MgGeSb2 (110) surface (space group I-42d) by RPBE (remark: on (110), nearest to Mg) => barrier to splitting gaseous CO2 in RPBE 1.29 eV
HeAl16 (space group Im-3m) by r²SCAN => formation energy 0.22 eV/atom
AlRhO3 (space group R3c) by r²SCAN => energy above competing phases 45 meV/atom
B2 HfRu (space group Pm-3m), (110) surface by r²SCAN => work function 4.36 eV
Cs2K3Mg4F13 (space group I4/mmm) by r²SCAN+rVV10 => density 3.88 g/cm³, cohesive energy 4.60 eV/atom
RbGaGe4Se10 (space group P-1) by the study of doping limits (r²SCAN+rVV10, against HSE06's band edges) => n-type doping limit below the conduction-band bottom 0.54 eV, p-type doping limit above the valence-band top 0.74 eV, lower doping limit 0.54 eV
Ba3Ga2N4 (space group Pnna) by an estimate of Ce³⁺'s light (r²SCAN+U ΔSCF and a learned potential's force constants) => estimated Stokes shift of Ce³⁺ 0.18 eV, estimated width of each of Ce³⁺'s two emission bands at 300 K 176 meV
inverse spinel CuFe2O4 (space group Imma) by r²SCAN => free energy of adsorbed OH 0.36 eV, overpotential of oxygen evolution 0.83 V, free energy of the step from OH to O 2.06 eV, distance from 1.6 eV of the free energy of the step from OH to O 0.46 eV
La2Nd2Ir11 (space group P-3m1) by r²SCAN (remark: 4f moments left out) => net magnetic moment 0.00 μB/atom
MnRh2ZnSb (space group P4/nmm) by r²SCAN => volume 16.4 Å³/atom
Hf6Ru2Pd5Al16 (space group I4/mmm) by r²SCAN => density 7.99 g/cm³, energy above competing phases 0 meV/atom, cohesive energy 5.18 eV/atom, states at Fermi level 0.38 per eV per atom
LaAgOS (space group P4/nmm) by DD-RSH-CAM with spin-orbit coupling => computed excess of the least direct gap over the band gap by DD-RSH-CAM 0.00 eV